{"formula": "FeAlO3", "sg": "R32", "xc": "r2SCAN+U", "crystal density [g/cm^3]": 4.65}
{"formula": "PdSbO₄", "sg": "Cmmm, no. 65", "xc": "r2SCAN meta-GGA", "maximum atomic magnetic moment μ_max [μ_B]": 0.49, "μ0M [T]": 0.00, "absolute value of the spin polarization at EF [%]": 0.0, "FM stabilisation energy against the most favourable competing order [meV per magnetic atom]": -18}
{"formula": "CsPdBr3", "sg": "Ibam", "xc": "r2SCAN+rVV10", "crystal density [g/cm^3]": 4.68, "E_hull (compound itself excluded from the hull) [meV atom⁻¹]": 48, "cohesive energy of the solid [eV per atom]": 3.00}
{"formula": "TiNi₂Be", "sg": "R3̄m, no. 166", "xc": "r2SCAN meta-GGA", "maximum atomic magnetic moment μ_max [μ_B]": 0.77, "μ0M [T]": 0.00, "absolute value of the spin polarization at EF [%]": 0.0, "FM stabilisation energy against the most favourable competing order [meV per magnetic atom]": -7}
{"formula": "RbCdCl3", "sg": "Pnma", "measured": "formation enthalpy = -856.3 kJ/mol (by solution calorimetry)", "xc": "DFT (PBE)", "formation energy from the elements [eV per atom]": -1.51}
{"formula": "antiperovskite Ni₃CdC", "xc": "r2SCAN meta-GGA", "formation energy from the elements [eV per atom]": 0.02}
{"formula": "BaRu₂P₂", "sg": "I4/mmm, no. 139", "xc": "r2SCAN+rVV10", "crystal density [g/cm^3]": 6.79, "E_hull (compound itself excluded from the hull) [meV atom⁻¹]": -237, "cohesive energy of the solid [eV per atom]": 5.62, "total DOS at the Fermi energy [per eV per atom]": 0.32}
{"formula": "Na₂SiSe₃", "sg": "C2, no. 5", "xc": "r2SCAN meta-GGA", "volume per atom [Å^3/atom]": 26.5}